Simulation summary

| crystal | observed | theory | atomic volume [Å3/atom] |
|---|---|---|---|
| tetradymite-type Bi2TeSe2 | volume 29.43 Å³/atom (diffraction) | PBE | 33.9 |